First-principles data

[SevenNet-0 (machine-learned potential)] ZrSnBa2O6 (space group P4/mmm): E_f = -2.76 eV atom⁻¹
[vdW-DF-cx] InBiSb2Te6 (space group R3m) (remark: doubtful: it includes the strain energy of another functional's geometry): E_f = -0.17 eV atom⁻¹
[PBE] TiHfSrSnO6 (space group F-43m): E_f = -2.80 eV atom⁻¹
[MS2] InB2N2P (space group P3m1) (remark: doubtful: it includes the strain energy of another functional's geometry): E_f = 0.06 eV atom⁻¹
[MACE-MPA-0 (machine-learned potential)] Zr2HfSiO8 (space group R-3m): E_f = -3.08 eV atom⁻¹
[PET-OMat-S (machine-learned potential)] cadmium monosulfide (space group Cmc2_1): E_f = -0.65 eV atom⁻¹; vs experiment: CdS (P63mc): formation enthalpy = -144 kJ/mol, or -0.746 eV/atom (298 K)
[PBEsol] InTi (space group P4/mmm): E_f = -0.22 eV atom⁻¹
[LDA] iron diselenide (space group P6_3/mmc) (remark: doubtful: it includes the strain energy of another functional's geometry): E_f = -0.26 eV atom⁻¹; vs experiment: FeSe2 (Pnnm): formation enthalpy = -109 kJ/mol, or -0.376 eV per atom (give or take 0.052, at 298 K)
[vdW-DF-C09] Nb7HfN8 (space group Pmmm): E_f = -1.56 eV atom⁻¹
[PBEsol] lithium zinc orthophosphate (space group I-4): E_f = -2.21 eV atom⁻¹
[PBE] CuInO (space group Cmme) (remark: doubtful: it includes the strain energy of another functional's geometry): E_f = -0.46 eV atom⁻¹
[LAK] PtPdS2 (space group Pmmm), Pmmm order with 33% unlike pairs (remark: doubtful: it includes the strain energy of another functional's geometry): E_f = -0.61 eV atom⁻¹
[AM05] NbZrHf2O8 (space group P-42m) (remark: doubtful: it includes the strain energy of another functional's geometry): E_f = -3.24 eV atom⁻¹
[PET-OMAD-S (machine-learned potential)] PbTi2SnS6 (space group P4/mmm): E_f = -0.78 eV atom⁻¹
[PBEsol] Ti3HfGe2Si6 (space group P2) (remark: doubtful: it includes the strain energy of another functional's geometry): E_f = -0.59 eV atom⁻¹
[SevenNet-l3i5 (machine-learned potential)] SnSb2O6 (space group R3): E_f = -1.23 eV atom⁻¹
[r2SCAN] Al3NiRhIr (space group P3m1) (remark: doubtful: it includes the strain energy of another functional's geometry): E_f = -0.94 eV atom⁻¹
[LDA] 4H-SiC (space group P63mc), started as P63mc (remark: doubtful: it includes the strain energy of another functional's geometry): E_f = -0.25 eV atom⁻¹; vs experiment: formation enthalpy = -66.6 kJ/mol (4H)
[PBEsol] In2AlPSb2 (space group Cm): E_f = -0.14 eV atom⁻¹
[PBEsol] Al3Y3In2N8 (space group Cm) (remark: doubtful: it includes the strain energy of another functional's geometry): E_f = -1.00 eV atom⁻¹
[PBEsol] L10-ordered GaMn: E_f = -0.15 eV atom⁻¹
[PBE] In2ZnS2Se2 (space group Cmm2): E_f = -0.64 eV atom⁻¹
[PBE] AlGa3O6 (space group R3): E_f = -2.11 eV atom⁻¹
[LDA] Pt3FeNb2 (space group R-3m) (remark: not the ground state; doubtful: it includes the strain energy of another functional's geometry): E_f = -0.29 eV atom⁻¹
[SevenNet-0+D3(BJ) (machine-learned potential)] Li8GeO6 (space group R-3): E_f = -2.02 eV atom⁻¹
[PBE+D3(BJ)] TaTiS2Se2 (space group P3m1): E_f = -1.06 eV atom⁻¹
[r2SCAN] PtMn3As (space group P-4m2): E_f = -0.15 eV atom⁻¹
[PET-MAD-S 1.6 (machine-learned potential)] ZnSn2H6 (space group I4/mmm): E_f = 0.51 eV atom⁻¹
[PBE] Mn2FeCSi (space group P4/mmm): E_f = -0.15 eV atom⁻¹
[SCAN] SiGe (space group P3m1) (remark: doubtful: it includes the strain energy of another functional's geometry): E_f = 0.04 eV atom⁻¹
[PBE] Al2Ga2Eu (space group I4/mmm): E_f = -0.43 eV atom⁻¹
[PBE] TaMoRe2 (space group P2/m): E_f = -0.05 eV atom⁻¹